First-principles data

Compound, Space group, System, Theory, Remark, Calculated band gap Eg [eV], lab value
NiIrScY, "F-43m, No. 216", -, PBEsol+DMFT, -, 0.0, -
Ga2Al3N5, C2/m, -, TASK, -, 4.1, "Al0.6Ga0.4N (alloy, wurtzite, P63mc): band gap 4.72 eV (film, 295 K, optical transmission)"
HfCdF6(001) slab, "Fm-3m, No. 225", 8.4 Å thin film, HISS+SOC, -, 8.6, -
Sn2Pb2S2TeSe, "C2/m, No. 12", -, HSE12, "doubtful: the cells may differ in a second way, such as a distortion that only some of them made, so their differences needn't come from the stated change", 0.4, -
alpha-polonium, -, -, HSE12s, -, 0.0, "band gap 0 eV (metallic, no gap)"
AlCo6Fe5, -, "slab model of the (001) surface, roughly 12 Å in thickness, a {110} face of the cubic parent, outermost cobalt substituted with copper", r2SCAN meta-GGA, -, 0.0, -
Pt2RhRu3, "P3m1, No. 156", -, HSE03, -, 0.0, -
Ag2BaSb2(110) slab, "P4/nmm, No. 129", 7.2 Å thin film, MS0, -, 0.0, -
Sn3HfS4Se4, "Cm, No. 8", "atomically thin sheet, 1L", HSE06+D3, -, 1.2, -
Sb2SSe2, "R3m, No. 160", "atomically thin sheet, 2-layer stack", HSE03, -, 0.6, "Sb2SSe2 (alloy, Pnma): band gap 1.25 eV (nanostructure, optical absorption)"
PbCs2F2Cl2, "I4/mmm, No. 139", -, HSE06 hybrid DFT, -, 4.4, -
V2TiGa2, P4/mbm, -, optB86b-vdW, -, 0.0, -